Computed values

1. Ca2SnSe4 in Pbam: DFT-HSE06 highest zone-centre vibration of the computed cell 243.9 cm⁻¹
2. cubic TiRhBi in F-43m: DFT-PBEsol static dielectric constant 30.7
3. NbZnCu4 in F-43m: DFT-HSE06 density of states within about 0.2 eV of the Fermi level 0.600 states/eV per atom, shear modulus (Hill average) 54.01 GPa, Young's modulus (Hill average) 144.0 GPa, elastic constant C11 186.7 GPa, elastic constant C12 121.7 GPa, elastic constant C44 75.95 GPa
4. BaSr3Bi2In2S10 in Cm: PET-OMat-S+D3(BJ) (machine-learned potential) formation energy -1.38 eV per atom
5. trigonal Hg<sub>3</sub>SSe<sub>2</sub> in P3m1: DFT-r2SCAN density 7.691 g/cm³, mean distance to the nearest neighbour 2.624 Å, lattice constant a 4.316 Å, lattice constant c 10.60 Å, mean distance from the Hg site to its 4 nearest neighbours 2.646 Å
6. rhombohedral BaCuZnIn in R3m: PET-OMAD-S (machine-learned potential) elastic constant C44 9.05 GPa, Poisson's ratio (Hill average) 0.358, longitudinal speed of sound in a polycrystal 3.154 km/s, transverse speed of sound in a polycrystal 1.485 km/s, elastic Debye temperature 169.1 K
7. orthorhombic Nb<sub>2</sub>Mo<sub>2</sub>CN<sub>2</sub> in Imm2: SevenNet-0 (machine-learned potential) lowest optical phonon at the zone centre (negative if imaginary) -34.12 cm⁻¹
8. rhombohedral Sn<sub>3</sub>PO<sub>4</sub>F<sub>3</sub> in R3: DFT-PBEsol density 4.473 g/cm³, mean distance to the nearest neighbour 1.847 Å, lattice constant c 4.623 Å, mean distance from the Sn site to its 3 nearest neighbours 2.171 Å; vs measured: a = 11.854, c = 4.627 Å (single crystal, 295 K, single-crystal X-ray diffraction)
9. orthorhombic titanium in Ibam: DFT-r2SCAN density of states within about 0.2 eV of the Fermi level 1.027 states/eV per atom
10. wurtzite magnesium telluride in P6<sub>3</sub>mc, (0001) biaxial strain, ε = +1.5%: DFT-r2SCAN volume 34.3 Å³ per atom; vs measured: unstrained MgTe (P63mc): volume = 33.00 Å³/atom (diffraction)
11. trigonal V<sub>3</sub>Ta<sub>2</sub>NbC<sub>6</sub> in P-3m1: DFT-PBEsol phonon-limited resistivity at 300 K 34.1 μΩ cm
12. monoclinic Ba<sub>3</sub>MoS<sub>6</sub> in C2/m: MGGAC theoretical smallest direct gap 0.513 eV
13. bromellite (beryllium monoxide), (11-20) biaxial strain, ε = +1.5%: SCAN energy relative to the unstrained cell 4.382 meV/atom, mean in-plane stress, positive in tension 7.625 GPa
14. BaYAgSSe2 in Cmcm: DFT-PBEsol bulk modulus 54 GPa
15. cubic Sn<sub>3</sub>TaC in Pm-3m: LDA+SOC lowest optical phonon at the zone centre (negative if imaginary) -34.37 cm⁻¹
16. NbMo3Pd8 in C2/m: DFT-PBEsol density 11.60 g/cm³, mean distance to the nearest neighbour 2.712 Å, lattice constant a 9.115 Å, lattice constant b 8.206 Å, lattice constant c 4.785 Å, β of the conventional cell 99.59 °
17. trigonal Mg<sub>3</sub>Pd<sub>4</sub>Al<sub>2</sub> in P-3m1: DFT-HSE06 theoretical band gap 0.00 eV
18. Hf2ZnN in Cmcm: DFT-PBEsol bulk modulus 165 GPa
19. D019 WCo<sub>3</sub>, ε<sub>biax</sub> = +3% in the (10-10) plane, all other strains zero: DFT-r2SCAN density of states within about 0.2 eV of the Fermi level 0.512 states/eV per atom, spin polarisation near the Fermi level 6.98 %, largest spin moment on one atom 0.970 μB, energy relative to the unstrained cell 36.88 meV/atom, mean in-plane stress, positive in tension 16.36 GPa
20. TiPtS3Se in P3m1, +1.6% biaxial strain in the (0001) plane: rVV10 theoretical band gap 0.00 eV
21. trigonal CaVZnF<sub>6</sub> in P312, (0001) biaxial strain, ε = +3.6%: PBEsol+SOC magnetic moment 0.33 μB per atom
22. tetragonal Rb<sub>2</sub>CdF<sub>2</sub>Cl<sub>2</sub> in I4/mmm, at 6 gigapascals: DFT-r2SCAN lowest optical phonon at the zone centre (negative if imaginary) 62.57 cm⁻¹, mean electronic relative permittivity 2.678, long-wavelength refractive index (mean over directions) 1.637, birefringence (extraordinary less ordinary index) 0.060
23. rhombohedral Li<sub>3</sub>SbS<sub>3</sub>Te in R3m: DFT-HSE06 theoretical smallest direct gap 2.610 eV
24. cubic dimagnesium silicate in Fd-3m, ε<sub>biax</sub> = -3.6% in the (001) plane, all other strains zero: HSE06+BSE refractive index at 589 nm with excitons 1.748; vs measured: unstrained Mg2SiO4 (olivine): refractive index = 1.651 (at 589 nm, mean index)